baddeleyite-type niobium oxynitride [#14] was studied in DD-RSH-CAM with spin-orbit coupling, where its calculated band-gap energy equals 2.8 eV. Measurements on NbON (P21/c) find a band gap of 2.1 eV (film).
Co47Ga16Bi [Fmm2] was studied in r2SCAN meta-GGA, where its calculated band-gap energy equals 0.0 eV.
Within HSE06 hybrid DFT, monoclinic CuNb3O8 [#14] is found to have a calculated band-gap energy of 1.8 eV. Experiment gives it a band gap of 1.3 eV (300 K).
Within HSE06 hybrid DFT, triclinic Li8NbO6 [#2] is found to have a calculated band-gap energy of 1.9 eV.
YScO2(O2) [Cm] was studied in evGW0, where its calculated band-gap energy equals 6.6 eV.
Within r²SCANh, Ca3AlAs3 [Pnma] is found to have a calculated band-gap energy of 1.5 eV.
Within G0W0 with spin-orbit coupling, Mg2NbN3 [P21/c] is found to have a calculated band-gap energy of 2.4 eV.
Within r2SCAN meta-GGA, monoclinic O11SrZr5 [#14] is found to have a calculated band-gap energy of 4.9 eV.
orthorhombic CdP2Sr2 [#36] was studied in DD-r²SCANH with spin-orbit coupling, where its calculated band-gap energy equals 1.9 eV.
Within HSE06 hybrid DFT, rhombohedral Na8O18Si7 [#166] is found to have a calculated band-gap energy of 6.5 eV.
tetragonal In3LaZn [#107] was studied in r²SCAN+rVV10, where its calculated band-gap energy equals 0.0 eV.
monoclinic ordered HgBeTe1.9375S0.0625 [#5] was studied in HSEsol, where its calculated band-gap energy equals 1.7 eV.